Calculated properties

r2SCAN+rVV10 run on trigonal Ge5Te2I2 in P-3m1 finished: calculated band gap = 0.00 eV
r2SCAN+rVV10 run on orthorhombic NaAuTe in Cmme finished: calculated band gap = 1.53 eV
DFT-PBEsol run on tetragonal Ca2HgAl2 in I4/mmm finished: calculated band gap = 0.00 eV
vdW-DF-cx run on SbSeBr in Pnma finished: calculated band gap = 1.21 eV [experiment: band gap = 1.84 eV (SbSI type)]
DFT-HSE06 run on SrZnPF in P4/nmm finished: calculated band gap = 1.71 eV
DD-r2SCANH with spin-orbit coupling run on tetragonal HgZn3O4 in I-4m2 finished: calculated band gap = 2.94 eV
DFT-HSE06 run on orthorhombic BaCaGe in Pnma finished: calculated band gap = 0.67 eV
evGW0 run on monoclinic Cs2BaHg2F4 in C2/m finished: calculated band gap = 3.68 eV
DFT-HSE06 run on orthorhombic strontium metaniobate (SrNb2O6) in Pbcn finished: calculated band gap = 5.32 eV [experiment: SrNb2O6 (P21/c): band gap = 4.18 eV (powder, UV-vis diffuse reflectance absorption edge)]
r2SCAN+rVV10 run on monoclinic Cs2Ge2S5 in C2/c finished: calculated band gap = 2.96 eV
DFT-r2SCAN run on orthorhombic PdAu2O4 in Cmmm finished: calculated band gap = 0.40 eV
DFT-r2SCAN run on trigonal VRe2 in P-3m1 finished: calculated band gap = 0.00 eV
DFT-r2SCAN run on cubic MgTlH3 in Pm-3m finished: calculated band gap = 1.22 eV
DFT-r2SCAN run on hexagonal ZrBeGe in P6_3/mmc finished: calculated band gap = 0.00 eV
DFT-HSE06 run on monoclinic vanadium dioxyfluoride (VO2F) in Cc finished: calculated band gap = 2.92 eV
r2SCAN+rVV10 run on Cs2SnGeBr6 in Cm finished: calculated band gap = 0.62 eV [experiment: Cs2SnGeBr6 (alloy, Pm-3m): band gap = 1.9 eV (diffuse reflectance)]
DFT-HSE06 run on tetragonal LaBi2O4I in P4/mmm finished: calculated band gap = 2.09 eV
DFT-r2SCAN run on tetragonal K4BaP2Se in I4/mcm finished: calculated band gap = 0.41 eV
DFT-HSE06 run on orthorhombic BaAg2GeSe4 in I222 finished: calculated band gap = 0.92 eV [experiment: band gap = 1.57 eV (orthorhombic)]
DFT-HSE06 run on CsPb(CO3)F in P-6m2 finished: calculated band gap = 4.71 eV [experiment: band gap = 4.1 eV (experimental value quoted from Tran et al. 2014)]
G0W0 with spin-orbit coupling run on Rb4Ta3SbO12 in R-3m finished: calculated band gap = 5.18 eV
DFT-r2SCAN run on tetragonal thallium(I) perrhenate finished: calculated band gap = 3.37 eV
DD-r2SCANH with spin-orbit coupling run on scheelite-type hafnium orthosilicate finished: calculated band gap = 7.86 eV [experiment: HfSiO4 (amorphous): band gap = 6.0 eV]
DFT-HSE06 run on cubic potassium silicide (KSi) in P-43n finished: calculated band gap = 1.82 eV
DFT-PBEsol run on orthorhombic CaMgAl in Imma finished: calculated band gap = 0.00 eV
DFT-HSE06 run on rhombohedral strontium cyanate (SrC2O2N2) in R3c finished: calculated band gap = 5.38 eV
DD-r2SCANH with spin-orbit coupling run on monoclinic Ba3SnSi2O9 in C2/c finished: calculated band gap = 6.69 eV
DD-r2SCANH with spin-orbit coupling run on tetragonal Cs2MgH4 in I4/mmm finished: calculated band gap = 5.32 eV
DFT-HSE06 run on rhombohedral Sr4O3(O2) in R-3m finished: calculated band gap = 0.10 eV
DFT-HSE06 run on Rb4K6Tl5Cl15 in Immm finished: calculated band gap = 4.86 eV
DFT-PBEsol run on TiMoB4 in P6/mmm finished: calculated band gap = 0.00 eV
DFT-HSE06 run on trigonal Cs2BiReO6 in P3m1 finished: calculated band gap = 3.96 eV